D022 TiAl₃ / PBEsol / average DOS within approximately ±0.2 eV of the Fermi level 0.436 states/eV per atom / VRH shear modulus G 92.10 GPa / Young's modulus E in the Hill approximation 216.7 GPa / C11 201.7 GPa / C12 89.21 GPa / C13 48.91 GPa [experimental value: shear modulus = 93 GPa (tI8, polycrystal, average of single-crystal constants), Young's modulus = 220 GPa (nanoindentation), C11 = 217.7 GPa (tetragonal, single crystal), C12 = 57.7 GPa (tetragonal, single crystal), C13 = 45.5 GPa (tetragonal, single crystal)]
rock salt MgTe / GW (G₀W₀@PBE) / theoretical direct gap Eg,dir 3.042 eV [experimental value: MgTe (F-43m): band gap = 3.5 eV (quoted in the Experimental column of Table 1)]
MoRuSiGe (Pmm2) / PET-OMat-S (machine-learned potential) / VRH shear modulus G 61.00 GPa / Young's modulus E in the Hill approximation 166.1 GPa / Poisson's ratio νH in the Hill approximation 0.362 / longitudinal sound speed in the polycrystalline material 5.655 km s⁻¹ / transverse wave speed cT in a polycrystalline solid 2.633 km s⁻¹ / θD^el 365.9 K
Hf3GeO8 (P-43m), -2% biaxial strain in the (111) plane / PBE / unit cell dimension a 5.034 Å / volumetric mass density 9.593 g/cc / avg. NN distance rNN 1.954 Å / shortest bond length from Hf to its first coordination sphere 2.051 Å / first-shell Hf bond distance (max.) 2.439 Å / strain perpendicular to the (111) plane 2.382 %
Na₂HfCr₃O₈ (R3̄m) / PBE+U / formation enthalpy -2.5 eV atom⁻¹
ordered HgS₀.₂Te₀.₈ (I4/mmm) / PET-OMat-S (machine-learned potential) / VRH shear modulus G 15.34 GPa / Young's modulus E in the Hill approximation 41.00 GPa / C11 66.40 GPa / C12 37.29 GPa / C13 26.67 GPa / C33 62.33 GPa
Mg₂Zn₃S₄Se (R3m) / PBEsol / formation enthalpy -1.0 eV atom⁻¹
HfTiVN₃ (I4mm) / r2SCAN / cell volume per atom 10 Å³ per atom
TiSiC₂ (R3m), +0.8% uniaxial strain along [11-20] / PBEsol / hole effective mass mh* harmonically averaged over directions 1.356 mₑ / strain energy per atom 0.663 meV per atom / tension-positive uniaxial stress 2.283 GPa
ordered InSe₀.₅S₀.₅ (P6₃mc) / LDA / cell volume per atom 26 Å³ per atom
BaSrMn₂O₆ (P6̄m2) / PBE (remark: not the ground state) / cell volume per atom 13 Å³ per atom
Mn₂Rh₃Ni₃ (P4̄m2) / MACE-MPA-0 (machine-learned potential) / wavenumber of the lowest-lying optical phonon at the Brillouin zone centre (negative if imaginary) 120.9 cm^-1
Ti4AlN5 (C2/m) / MACE-MPA-0 (machine-learned potential) / K0 248 GPa
MoS2, sheet / Stillinger-Weber (force field) / wavenumber of the lowest-lying optical phonon at the Brillouin zone centre (negative if imaginary) 269.6 cm^-1
ordered AlSe₀.₅S₀.₅, sheet / PBEsol / avg. NN distance rNN 2.380 Å / out-of-plane distance between the outermost atoms 4.830 Å / unit cell dimension a 3.628 Å / average of the 4 shortest interatomic distances from the Al site 2.429 Å
KCr3NbO9 (Pmn21) / PBE+U / largest atomic spin magnetic moment 2.440 μB
Cu₃TeS₃Cl (R3m), -0.8% biaxial strain in the (0001) plane / HSE06 / theoretical direct gap Eg,dir 1.968 eV
Mo₂RuN₃ (Cmc2₁) / PBE / average DOS within approximately ±0.4 eV of the Fermi level 0.518 states/eV per atom
ordered W₀.₅Mo₀.₅Co₃ (P6̄m2), -1% biaxial strain in the (0001) plane / PBEsol / unit cell dimension a 5.000 Å / cell length c 4.069 Å / volumetric mass density 11.94 g/cc / avg. NN distance rNN 2.447 Å / shortest bond length from W to its first coordination sphere 2.500 Å / first-shell W bond distance (max.) 2.521 Å
ordered W₀.₅Mo₀.₅S₂ (P6̄m2) / LDA / cell volume per atom 17 Å³ per atom
Ta₂Al₃C₄ (P6₃/mmc), -1% uniaxial strain along [1-100] / PBEsol / average DOS within approximately ±0.4 eV of the Fermi level 0.141 states/eV per atom / strain energy per atom 1.262 meV per atom / tension-positive uniaxial stress -3.561 GPa
Ta (Im-3m) / r2SCAN / average DOS within approximately ±0.2 eV of the Fermi level 1.256 states/eV per atom / mean Fermi speed 6.176 10⁵ m/s
Ca3BaO (Pm-3m) / PBE+D3 / wavenumber of the lowest-lying optical phonon at the Brillouin zone centre (negative if imaginary) -141.4 cm^-1
InAl₂F₉ (P4/mmm) / PBEsol / avg. NN distance rNN 1.860 Å / cell length c 11.31 Å